Computed values

## BaO3Ta(111) surface [Pm-3m, No. 221]
r²SCAN+rVV10 results
work function: 2.57 eV

## Mo3Ta2(110) surface [I4/mmm, No. 139]
r²SCAN+rVV10 results
work function: 4.71 eV

## Co2Ge2Y(001) surface [I4/mmm, No. 139]
r2SCAN meta-GGA results
work function: 2.86 eV

## SbSc5Te4(310) surface [I4/m, No. 87]
r2SCAN meta-GGA results
work function: 3.20 eV

## anti-CdI2-type Ti2O [P-3m1], (01-12) surface
DFT (PBEsol) results
work function: 3.61 eV

## L12 scandium trialuminide(111) surface [Pm-3m, No. 221]
DFT-LDA results
work function: 4.50 eV

## PtTe2 [P-3m1], (0001) surface
vdW-DF-cx results
work function: 4.52 eV
experiment: PtTe2 (1T, P-3m1): work function = 4.65 eV (single crystal, (001) face, ultraviolet photoelectron spectroscopy)

## Al2Au6In(110) surface [I4/mmm, No. 139]
r²SCAN+rVV10 results
work function: 4.82 eV

## YOs2SiC [Cmcm], (001) surface
r²SCAN+rVV10 results
work function: 3.40 eV

## RuTa8(3-1-21) surface [R-3, No. 148]
r²SCAN+rVV10 results
work function: 3.91 eV

## GeHfTi2(010) surface [Cmcm, No. 63]
DFT (PBEsol) results
work function: 3.33 eV

## Ce2NiRh3 [R-3m], (11-23) surface
r2SCAN meta-GGA results
work function: 3.17 eV

## ordered Hf0.25Zr0.75(21-30) surface [P63/mmc, No. 194]
r2SCAN meta-GGA results
work function: 3.31 eV

## Bi2NiPr(102) surface [P4/nmm, No. 129], spin polarization neglected
r2SCAN meta-GGA results
work function: 4.14 eV

## AlCoV(001) surface [Cmcm, No. 63], spin polarization neglected
DFT (PBEsol) results
work function: 4.85 eV

## BaPd2Bi2 [P21/m], (103) surface
r2SCAN meta-GGA results
work function: 3.61 eV

## HfIrZr(120) surface [Fmmm, No. 69]
r2SCAN meta-GGA results
work function: 3.77 eV

## Au4Ge2La(021) surface [Cmmm, No. 65]
r2SCAN meta-GGA results
work function: 4.33 eV

## Pd3Se [Cmcm], (001) surface
r2SCAN meta-GGA results
work function: 4.72 eV

## BHf5Pb3(0001) surface [P63/mcm, No. 193]
r2SCAN meta-GGA results
work function: 3.50 eV

## CNb2S MAX phase(0001) surface
r2SCAN meta-GGA results
work function: 5.18 eV

## Y4GaN3 [P63/mmc], (10-12) surface
r²SCAN+rVV10 results
work function: 2.91 eV

## BiCo2O6(0001) surface [P-31m, No. 162]
r²SCAN+rVV10 results
work function: 5.04 eV

## Co4Ga4Ho3(110) surface [Immm, No. 71]
r2SCAN meta-GGA results
work function: 3.49 eV

## La2Ru(110) surface [Pnma, No. 62]
r2SCAN meta-GGA results
work function: 2.68 eV

## AlU2(21-30) surface [P6/mmm, No. 191]
r2SCAN meta-GGA results
work function: 3.52 eV

## AuSe2Sn3(0001) surface [P-3m1, No. 164]
r²SCAN+rVV10 results
work function: 4.20 eV

## Sc6NiTe2 [P-62m], (10-10) surface
r2SCAN meta-GGA results
work function: 3.36 eV

## ordered Hf1.5Zr0.5C(0001) surface [R-3m, No. 166]
r2SCAN meta-GGA results
work function: 4.58 eV

## GaNb5Sn2(111) surface [I4/mcm, No. 140]
r2SCAN meta-GGA results
work function: 4.11 eV

## Mn3SiTi2(10-10) surface [P63/mmc, No. 194]
r2SCAN meta-GGA results
work function: 4.40 eV

## Ba3Pt4Sb4(013) surface [Immm, No. 71]
r²SCAN+rVV10 results
work function: 2.90 eV